According to r²SCAN0, monoclinic ScY2BN4 (P2/m) (remark: doubtful: the step to a band edge, which was taken from another method's bands, may not hold here) has a theoretical smallest direct gap of 2.367 eV.
According to GFN1-xTB (tight binding), a sheet of ZrPtS2Se2 (+1.5% uniaxial strain along a shortest lattice vector) has a theoretical smallest direct gap of 0.699 eV.
According to PBE+D3(BJ), WMo3S3Se5 (P3m1) (+3% shear strain between [0001] and [1-100]) (remark: doubtful: the gap is so narrow that the bands may be inverted) has a hole mass (harmonic mean over directions) of 1.139 m_e.
According to PBE+D3(BJ), hexagonal AlP2N3 (P-6m2) has a density of 3.111 g/cm³, a mean distance to the nearest neighbour of 1.805 Å, a lattice constant a of 3.115 Å, a lattice constant c of 16.64 Å and a mean distance from the P site to its 3 nearest neighbours of 1.805 Å.
At the r2SCAN level, monoclinic PtSn2TiSe8 (C2/m) shows an energy of formation of -0.6 eV per atom.
At the PBE level, monoclinic VScMg2O6 (Cc) shows a theoretical smallest direct gap of 2.295 eV.
At the PBE level, tetragonal palladium sulfide (P42/mmc) (on the lattice of PtS) (remark: without LO-TO splitting) shows a top optical phonon of 396 cm⁻¹. Experiment gives unstrained PdS (tetragonal PdS, P42/m) a highest zone-centre phonon of 400.1 cm⁻¹ (ceramic, 10 K, Raman scattering).
At the MACE-MPA-0 (machine-learned potential) level, orthorhombic Ti2HfBa3O9 (Pmm2) shows an energy of formation of -3.3 eV per atom.
At the rev-vdW-DF2 level, a two-dimensional (2D) nanosheet of NaSbSeTe shows an ionization potential of 5.0 eV.
At the r2SCAN level, tetragonal Nb5Ge3 (-1% biaxial strain in the (001) plane) shows a volume of 17 Å³ per atom.
According to PET-OMat-S (machine-learned potential), trigonal Fe8WHf3 (P3m1) has a shear modulus (Hill average) of 67.19 GPa, a Young's modulus (Hill average) of 170.5 GPa, an elastic constant C11 of 204.1 GPa, an elastic constant C12 of 66.11 GPa, an elastic constant C13 of 80.86 GPa and an elastic constant C33 of 252.6 GPa.
At the PET-MAD-S 1.6 (machine-learned potential) level, orthorhombic ordered GaTe0.5Se0.5 (Fmmm) shows a volume of 27 Å³ per atom.
At the LDA level, NaCl-type yttrium monotelluride shows an energy of formation of -1.4 eV per atom.
According to PBEsol, monoclinic NbTaAs2P2 (Cm) (+1% uniaxial strain along [001]) has a volume of 17 Å³ per atom.
At the LDA (VWN) level, tetragonal CoFe3 (P4/mmm) shows a net moment of 2.3 μB per atom. Experiment gives Fe0.75Co0.25 (alloy, Im-3m) a saturation moment per atom of 2.45 μB (magnetization).
According to PBEsol, Tl3AsSe2S (Cm) has a theoretical smallest direct gap of 0.868 eV.